Calculated properties

Pb2AlTaO6 [Fm-3m] by SevenNet-0+D3(BJ) (machine-learned potential) -> lowest ω_opt(Γ) (< 0 if imaginary) -32.44 cm^-1
Hf3C2N [P-3m1] by DFT (PBEsol) -> calculated Eg 0.00 eV
Cu4Si [I4/m], -0.5% uniaxial strain along [110] by r2SCAN meta-GGA -> c 3.675 angstrom, density ρ 8.113 g/cm³, average nearest-neighbor distance 2.464 angstrom, minimum first-shell coordination distance d_min of Cu 2.462 angstrom, first-shell Cu bond distance (max.) 2.573 angstrom [measured: unstrained Cu4Si (phase not stated): density = 7.53 g/cm³]
FeRhPdMn [I-4m2], at 9 GPa by LDA (VWN) -> calculated Eg 0.00 eV
Cr3Pt4Cu [P4/mmm] by DFT (PBEsol) (remark: not the ground state) -> E_f -0.18 eV atom⁻¹
Ca3TaO6 [C2/m], +3% biaxial strain in the (100) plane by r2SCAN meta-GGA -> volume per atom 14.1 Å3/atom
Cd3Hg3S2Se4 [P3m1] by Stillinger-Weber (force field) -> G_VRH 26.72 GPa, modulus of elasticity (Hill average) 69.21 GPa, elastic constant C11 94.30 GPa, elastic constant C12 39.28 GPa, elastic constant C13 35.51 GPa, elastic constant C33 98.17 GPa
ZrVSi2O7 [C2], spins alternating (001) planes by mBEEF (remark: doubtful: it includes the strain energy of another functional's geometry) -> energy relative to the solution obtained from ferromagnetic initial spins -0.60 meV per V atom
Ti3Si5C8 [P3m1], -2% equibiaxial strain in (11-20) by DFT (PBEsol) -> ΔE vs. the undeformed cell 12.06 meV per atom, average in-plane stress (tensile positive) -8.137 GPa
Ge7S5SeTe [R3m] by MACE-MPA-0 (machine-learned potential) -> elastic constant C44 21.36 GPa, Poisson's ratio from the Hill-averaged bulk and shear moduli 0.307, aggregate compressional wave velocity VP 3.513 km s⁻¹, transverse wave speed cT in a polycrystalline solid 1.853 km s⁻¹, elastic-constant Debye temperature TD 218.3 K
TiW2Al5 [P4/mmm], +0.5% uniaxial strain along [110] by LAK -> DOS within ~0.2 eV of EF 0.506 states/eV per atom
ordered Ba0.5Sr0.5ZrO3 [P4/mmm] by PBEsol+U -> calculated minimum direct band gap 3.160 eV
Cd2Zn4S2TeSe3 [Cm] by r2SCAN meta-GGA -> direction-averaged hole mass mh (harmonic mean) 0.299 m0
Sr3Ca3HfO8 [C2/m], uniaxial [001] strain of -2% by r2SCAN meta-GGA (remark: doubtful) -> direction-averaged hole mass mh (harmonic mean) 1.203 m0
B11 TiAu [P4/nmm], -0.8% uniaxial strain along [001] by CHGNet 0.3.0 (machine-learned potential) (remark: doubtful: it relaxed to a cell whose proportions differ from the given one's by over 8%) -> volume per atom 17.3 Å3/atom [measured: unstrained TiAu (Pm-3m): volume = 17.23 Å³/atom (diffraction)]
Cs2PbHgCl6 [Fm-3m] by r2SCAN meta-GGA -> volume per atom 33.1 Å3/atom
TiAgSi2 [P4/nmm] by PET-OMat-S (machine-learned potential) -> G_VRH 60.52 GPa, modulus of elasticity (Hill average) 155.1 GPa, elastic constant C11 186.8 GPa, elastic constant C12 132.3 GPa, elastic constant C13 69.84 GPa, elastic constant C33 167.0 GPa
β-silver aluminate by DFT (PBEsol) -> median optical transition energy 6.957 eV
Ruddlesden-Popper barium orthostannate, at a pressure of 3 GPa by r2SCAN meta-GGA -> strong-absorption edge at α = 10 × 10⁴ cm⁻¹ 4.769 eV, R(589 nm) 11.78 %, index of refraction n for 589 nm light 2.045, extinction coefficient at 589 nm 0.000, index of refraction n for 193 nm light 2.446, extinction coefficient at 193 nm 0.618
Hf3Ni3Ge2Si [P-62m] by PET-OMat-S (machine-learned potential) -> elastic constant C44 107.6 GPa, Poisson's ratio from the Hill-averaged bulk and shear moduli 0.314, aggregate compressional wave velocity VP 4.771 km s⁻¹, transverse wave speed cT in a polycrystalline solid 2.485 km s⁻¹, elastic-constant Debye temperature TD 334.5 K
P4S9 [P21/c], -1% uniaxial strain along [100] by r²SCAN+D4 -> calculated minimum direct band gap 2.866 eV
In4GeO4 [Cmc21] by r2SCAN meta-GGA -> volume per atom 22.2 Å3/atom
Fe3Pd5 [Cmmm], spin-restricted by r2SCAN meta-GGA -> unit-cell parameter a 7.509 angstrom, unit-cell parameter b 7.590 angstrom, c 3.707 angstrom, density ρ 11.00 g/cm³, average nearest-neighbor distance 2.583 angstrom
TiMnCo6 [P4/mmm] by PBEsol+SOC -> net magnetization 0.03 μB per atom